Simulation summary

## Hg2Mg4SeTe5 (space group P3m1, No. 156), -0.8% uniaxial strain along [11-20]
GW (G0W0@r2SCAN) results
calculated energy gap: 0.77 eV

## silicon dioxide (SiO2) (space group P6322, No. 182), +2.25% shear strain between [11-20] and [1-100]
non-SCC DFTB (tight binding) results
ΔE vs. the undeformed cell: 0.860 meV per atom
shear component of the stress tensor: 0.895 GPa

## TaNiIr2 (space group I-4m2, No. 119)
r2SCAN results
remark: without LO-TO splitting
top zone-centre optical mode: 196 cm^-1

## Ba2Zn2SiSn (space group P-6m2, No. 187)
vdW-DF results
formation enthalpy: -0.52 eV per atom

## K2Sn2PSb (space group P3m1, No. 156)
r2SCAN results
calculated direct band gap: 0.456 eV

## φ-AgIn2 (space group I4/mcm), -4.5% biaxial strain in the (110) plane, other dimensions held
r2SCAN results
⟨dNN⟩: 2.834 Å
min. Ag–1NN distance: 2.739 Å
maximum first-shell Ag–neighbour separation r_max: 2.913 Å

## Lu2Si2Se7 (space group C2/m, No. 12)
r2SCAN results
average distance from the Se site to its first coordination shell: 2.264 Å

## epsilon-Cu3Sn (space group Pmmn)
optB88-vdW results
remark: doubtful: it includes the strain energy of another functional's geometry
formation enthalpy: 0.14 eV per atom
measured: formation enthalpy -32.8 kJ/mol (orthorhombic Cu3Ti type)

## MoGe (space group P213, No. 198)
PBEsol results
formation enthalpy: -0.18 eV per atom

## TaNbInC (space group P-6m2, No. 187)
PET-MAD-S 1.6 (machine-learned potential) results
remark: without LO-TO splitting
top zone-centre optical mode: 600 cm^-1

## NiAlGe (space group F-43m, No. 216), at 4 GPa
r2SCAN results
remark: without LO-TO splitting
top zone-centre optical mode: 310 cm^-1

## SnGeTe2 (space group Pm, No. 6)
PET-MAD-S 1.6 (machine-learned potential) results
mean atomic volume: 31.2 Å^3/atom

## MgAg2SiSe4 (space group I-4)
r2SCAN+rVV10 results
electron band mass: 0.17 m₀

## cobalt phosphosulfide (CoPS) (space group Pmn21, No. 31), +1% uniaxial strain along [100]
PET-OMat-S (machine-learned potential) results
ΔE vs. the undeformed cell: 0.816 meV per atom
axial stress under uniaxial loading (tensile positive): 1.909 GPa

## TiSnSe4 (space group P2221, No. 17)
ωB97X results
calculated energy gap: 6.21 eV

## Ba2CaPb3S6 (space group C2/m, No. 12)
r2SCAN results
mean atomic volume: 28.3 Å^3/atom

## Cd4HgSeTe4 (space group I-4, No. 82)
PBEsol results
hole effective mass mh* harmonically averaged over directions: 0.083 m₀
Hill shear modulus: 14.36 GPa
polycrystalline Young's modulus (Hill): 38.80 GPa
elastic stiffness coefficient c11: 59.01 GPa
elastic stiffness coefficient c12: 33.35 GPa

## RbCs2As (space group Fm-3m, No. 225)
HSE06 results
formation enthalpy: -0.22 eV per atom

## SiSn (space group Pmma), +1.2% biaxial strain in the (001) plane
PET-OMAD-S (machine-learned potential) results
ΔE vs. the undeformed cell: 1.771 meV per atom
half-trace of the in-plane stress tensor (compression negative): 0.866 GPa

## Ga5Al2SbAs6 (space group R3m, No. 160)
MACE-MPA-0 (machine-learned potential) results
lowest zone-centre optic mode frequency (negative when imaginary): 29.40 cm^-1

## pyrite palladium diselenide, at 4 GPa
PET-OMAD-S (machine-learned potential) results
remark: without LO-TO splitting
top zone-centre optical mode: 199 cm^-1
measured: PdSe2 (orthorhombic puckered pentagonal layered, Pbca) at ambient pressure: highest zone-centre phonon 271.5 cm⁻¹ (300 K, Raman)

## Y2Cu2Sn (space group P2/m, No. 10)
r2SCAN results
D(E) averaged from about 0.4 eV below to about 0.4 eV above EF: 0.615 states/eV per atom

## Hg2Zn4S5Se (space group R3m, No. 160), +2% biaxial strain in the (0001) plane
PET-OMat-S (machine-learned potential) results
mean atomic volume: 23.5 Å^3/atom

## NiAs-type CrSe (space group P63/mmc)
PBEsol results
remark: not the ground state
D(E) averaged from about 0.2 eV below to about 0.2 eV above EF: 0.765 states/eV per atom
average vF: 3.508 10⁵ m/s
spin polarization ratio near the Fermi energy: 41.85 %
largest on-site spin moment: 3.148 Bohr magnetons
measured: ordered moment 2.9 μB (powder, for Cr, in the basal plane, neutron diffraction)

## HgSnF6 (space group R-3, No. 148)
LDA results
calculated direct band gap: 2.450 eV

## Cd5SSe3Te (space group R3m, No. 160), +2.4% uniaxial strain along [11-20]
PBEsol results
mean atomic volume: 28.7 Å^3/atom

## Ag2Pb2BrCl5 (space group Cm)
PET-MAD-S 1.6 (machine-learned potential) results
compression modulus: 20 GPa

## Mg4CdS5 (space group I-4m2, No. 119)
LDA results
hole effective mass mh* harmonically averaged over directions: 0.671 m₀

## lead metaniobate (PbNb2O6) (space group C2/m, No. 12)
MGGAC results
electron band mass: 1.03 m₀

## KTlGeCl6 (space group F-43m, No. 216)
PBEsol results
formation enthalpy: -1.21 eV per atom

## Mg2ZnCdS4 (space group I-4, No. 82)
HSE06 results
calculated direct band gap: 3.535 eV

## Ta5VC6 (space group P-3m1, No. 164)
PBEsol results
formation enthalpy: -0.64 eV per atom